First-principles data

tetragonal Tl2ClI (P4/mmm)
functional: r²SCAN
lattice constant a: 4.807 Å
lattice constant c: 6.818 Å
density: 6.020 g/cm³
mean distance to the nearest neighbour: 3.399 Å

GeSi7 (P-43m), +1% uniaxial strain along [111]
functional: GGA-PBE
volume: 20.9 Å³/atom

hexagonal InGa2P3 (P63mc)
functional: GGA-PBE
shear modulus (Hill average): 41.59 GPa
Young's modulus (Hill average): 103.8 GPa
elastic constant C11: 126.7 GPa
elastic constant C12: 43.23 GPa
elastic constant C13: 30.59 GPa

tetragonal HfVO4 (P4/mmm), at 3 GPa
functional: GGA-PBEsol
magnetic moment: 0.17 μB/atom

Zn3Bi2 (Pn-3m), at 3 GPa
functional: PW91
volume: 26.3 Å³/atom

Sb2SeTe2, 2D sheet, -3% in-plane biaxial strain
functional: GGA-PBEsol
remark: doubtful
ionization potential: 5.10 eV

rhombohedral Ga4PAs3 (R3m)
functional: HSE03
theoretical smallest direct gap: 1.132 eV
expt.: Ga4PAs3 (alloy, F-43m): band gap 1.72 eV (film, photoluminescence)

monoclinic In4BP5 (Cm), ε_biax = +2% in the (001) plane
functional: GGA-PBE
volume: 23.4 Å³/atom

monoclinic CoNi3Si4 (Pm), +1.5% [100]/[010] shear strain
functional: MACE-MPA-0 (machine-learned potential)
energy relative to the unstrained cell: 1.089 meV/atom
shear stress: 1.944 GPa

rock-salt BaSe (Fm-3m), +3.6% uniaxial strain along [111]
functional: GGA-PBEsol
lowest optical phonon at the zone centre (negative if imaginary): 102.1 cm⁻¹
mean electronic relative permittivity: 5.469
long-wavelength refractive index (mean over directions): 2.339
expt.: unstrained BaSe (Fm-3m): refractive index 2.23 (at 675 nm); unstrained BaSe (rock-salt, Fm-3m): electronic permittivity 4.97

W2N (I41/amd)
functional: PET-OMAD-S (machine-learned potential)
formation energy: -0.20 eV/atom
expt.: W2N (Fm-3m): formation enthalpy -17 kcal/mol (298 K)

hexagonal WSiC2 (P63mc)
functional: SevenNet-0 (machine-learned potential)
formation energy: 0.17 eV/atom

rhombohedral YAlO3 (R32)
functional: SevenNet-0 (machine-learned potential)
bulk modulus: 166 GPa
expt.: YAlO3 (GdFeO3-type perovskite, Pnma): bulk modulus 192 GPa (isothermal, from high-pressure compression)

hexagonal BP (P63/mmc)
functional: GFN1-xTB (tight binding)
volume: 15.7 Å³/atom
expt.: BP (F-43m): volume 11.68 Å³/atom (diffraction)

hexagonal NaLaNi4Si2 (P-6m2)
functional: GGA-PBEsol
density of states within about 0.2 eV of the Fermi level: 0.691 states/eV per atom

cubic KBH4 (F-43m), +2% strain along [110], no Poisson relaxation
functional: GGA-PBE
lowest optical phonon at the zone centre (negative if imaginary): 148.6 cm⁻¹
mean electronic relative permittivity: 2.274
long-wavelength refractive index (mean over directions): 1.508
expt.: unstrained KBH4 (cubic, F-43m): refractive index 1.494 (at 589 nm)

BaSrHfTiO6 (F-43m)
functional: GGA-PBEsol
lowest optical phonon at the zone centre (negative if imaginary): -67.90 cm⁻¹

rhombohedral Sn2SiC (R3m)
functional: r2SCAN+rVV10
density: 5.796 g/cm³
mean distance to the nearest neighbour: 2.143 Å
lattice constant a: 3.628 Å
lattice constant c: 20.93 Å
mean distance from the Sn site to its 3 nearest neighbours: 2.470 Å

orthorhombic CoNi2Si6 (Immm), ε_biax = +0.75% in the (001) plane
functional: RPBE
density of states at the Fermi level: 0.149 states/eV per atom

trigonal PtCoNi2Si2 (P3m1)
functional: PET-OMat-S (machine-learned potential)
volume: 11.8 Å³/atom

monoclinic SnGe2Si2 (Cm)
functional: GFN1-xTB (tight binding)
bulk modulus: 74 GPa

B2 RuGa (Pm-3m)
functional: revPBE
formation energy: -0.26 eV/atom
expt.: formation enthalpy -70.8 kJ/mol, or -0.367 eV per atom (give or take 0.024, by direct synthesis calorimetry)

AlN (F-43m)
functional: GGA-PBEsol
Poisson's ratio (Hill average): 0.252
Vickers hardness (empirical estimate): 17.94 GPa
longitudinal speed of sound in a polycrystal: 10.52 km/s
transverse speed of sound in a polycrystal: 6.051 km/s
elastic Debye temperature: 914.0 K
expt.: AlN (P63mc): Poisson's ratio 0.26, Knoop hardness 12 GPa (295 K), longitudinal speed of sound 10.45 km/s (ceramic, sintered, 1-2% porosity, typical value); AlN (wurtzite, P63mc): transverse speed of sound 6333 m/s, Debye temperature 1150 K

orthorhombic Al4PSb2As (Pmm2)
functional: PET-MAD-S 1.6 (machine-learned potential)
volume: 25.4 Å³/atom

Mg6ZnO7 (R-3m)
functional: PBE+D3(BJ)
theoretical smallest direct gap: 3.225 eV

hexagonal Cs2TiGe3O9 (P63/m), ε_biax = -1.5% in the (0001) plane
functional: PET-MAD-S 1.6 (machine-learned potential)
energy relative to the unstrained cell: 2.735 meV/atom
mean in-plane stress, positive in tension: -1.918 GPa

trigonal PdCo2Si6 (P-3m1)
functional: MACE-MPA-0 (machine-learned potential)
lowest optical phonon at the zone centre (negative if imaginary): 66.79 cm⁻¹

anatase TiO2 (I41/amd), +3% shear strain between [110] and [001]
functional: GGA-PBE
energy relative to the unstrained cell: 1.174 meV/atom
shear stress: 1.154 GPa

orthorhombic Mg3ZnO4 (Cmmm)
functional: HSE06@PBE
theoretical band gap: 5.29 eV

hexagonal SnMoS4 (P-6m2), ε_biax = +2.4% in the (0001) plane
functional: rev-vdW-DF2
lattice constant a: 3.467 Å
lattice constant c: 11.94 Å
density: 4.581 g/cm³
mean distance to the nearest neighbour: 2.538 Å
shortest distance from Sn to its first shell of neighbours: 2.586 Å
longest distance from Sn to its first shell of neighbours: 2.586 Å

hexagonal Au2AgSn (P-6m2)
functional: rSCAN
formation energy: 0.02 eV/atom

rhombohedral LiSbSe2 (R-3m)
functional: GGA-PBEsol
volume: 22.4 Å³/atom